First-principles data

Calculations on the cesium indium cobalt fluoride Cs2InCoF6 [Fm-3m, #225] with PET-OMat-S (machine-learned potential) yield a mean atomic volume of 17.8 Å³/atom.
With DFT (LDA), we obtain for the cesium tin fluoride Cs2SnF6 [Fm-3m, #225] a mean atomic volume of 18.5 Å³/atom.
With PBE+D3(BJ), we obtain for WMoS4 [R3m] (+1.5% biaxial strain in the (0001) plane) a mean atomic volume of 17.7 Å³/atom.
With PET-OMat-S (machine-learned potential), we obtain for Sc5N3P2 [R-3m, #166] a mean atomic volume of 14.0 Å³/atom.
As measured, Sn (I41/amd) at ambient pressure has a volume of 27.06 Å³/atom (298 K, diffraction). With GFN1-xTB (tight binding), we obtain for hcp Sn [P63/mmc, #194] (at a pressure of 3 GPa) a mean atomic volume of 19.7 Å³/atom.
Calculations on the iron nitride Fe3N4 [Fd-3m, #227] with DFT-PBE yield a mean atomic volume of 9.0 Å³/atom.
Experiment gives unstrained MnS (F-43m) a volume of 21.95 Å³/atom (diffraction). With DFT-PBE, we obtain for the manganese sulfide MnS [I-4m2, #119] (-1% isotropic strain within the (001) plane) a mean atomic volume of 20.5 Å³/atom.
Calculations on Sn2GePb [P3m1, #156] with DFT-PBE yield a mean atomic volume of 34.9 Å³/atom.
With DFT (LDA), we obtain for Al4As3Sb [R3m, #160] a mean atomic volume of 23.8 Å³/atom.
With MACE-MPA-0 (machine-learned potential), we obtain for AlNO4 [P3121, #152] a mean atomic volume of 10.3 Å³/atom.
With PET-MAD-S 1.6 (machine-learned potential), we obtain for Si2CGe [P3m1] (at 4 GPa) a mean atomic volume of 14.6 Å³/atom.
Experimentally, CdTe (F-43m) has a volume of 34.01 Å³/atom (diffraction). With RPBE, we obtain for rock-salt CdTe a mean atomic volume of 30.3 Å³/atom.